- trigonal K2BaMgP2O8 (space group P-3m1, trigonal), -1.5% equibiaxial strain in (0001): TPSS calculated band-gap energy 5.9 eV
- rhombohedral InAlSb2 (space group R3m, rhombohedral), 1 GPa: GGA-PBEsol calculated band-gap energy 0.3 eV
- orthorhombic Cd2FeV2O8 (space group Cmce, orthorhombic): PBE+U net magnetization 0.3 μ_B/atom
- cubic Fe3In (space group Pm-3m, cubic): PW91 density of electronic states g(E) within roughly 0.2 eV on either side of the Fermi level 0.512 states/eV per atom, mean Fermi velocity ⟨vF⟩ 2.938 10⁵ m/s, spin polarization near EF -57.25 %, highest spin moment of any atom 2.448 μ_B
- ScBN2 (space group R3m): r²SCAN calculated band-gap energy 2.9 eV
- cubic K2SnF6 (space group Fm-3m, cubic): HSE06@PBE calculated Eg^dir 7.927 eV
- tetragonal SiO2 (space group I4_1/amd, tetragonal), -2.4% [100] uniaxial strain, lateral dimensions fixed: GGA-PBE strain energy per atom 8.217 meV per atom, uniaxial stress (+ tensile, − compressive) -12.23 GPa
- NiAs-type CrAs (space group P6_3/mmc, hexagonal): LDA calculated band-gap energy 0.0 eV [measured: CrAs (Pnma): band gap = 0 eV (a metal, no gap)]
- orthorhombic VWC2 (space group Pmm2, orthorhombic), in the TaWC2 lattice: AM05 density of electronic states g(E) within roughly 0.2 eV on either side of the Fermi level 0.856 states/eV per atom, mean Fermi velocity ⟨vF⟩ 2.599 10⁵ m/s
- rhombohedral ZnSnO3 (space group R32, rhombohedral), 7.5 GPa: GGA-PBEsol (remark: without LO-TO splitting) highest optical phonon frequency at Γ 677 cm⁻¹
- monoclinic InAl2N3 (space group Cm, monoclinic), -2.4% equibiaxial strain in (010): MACE-MPA-0 (machine-learned potential) strain energy per atom 15.11 meV per atom, average in-plane stress (σxx + σyy)/2 (tensile > 0) -8.123 GPa
- cubic CuS (space group F-43m, cubic): GGA-PBE bulk modulus B 83 GPa
- SnZn3Te4 (space group P4/mmm), at 4 GPa: GGA-PBE density of electronic states g(E) within roughly 0.2 eV on either side of the Fermi level 0.298 states/eV per atom
- Bi4Te3Se3, sheet, +1.5% biaxial strain in its plane: HSE06@PBE calculated Eg^dir 1.648 eV
- ZrSi3O8 (space group P3m1): BLYP CBM effective mass 0.71 m_e
- Tl2Ge2Cl3Br3 (space group P-4m2), at 1.5 GPa: GGA-PBEsol average volume per atom 28 A^3/atom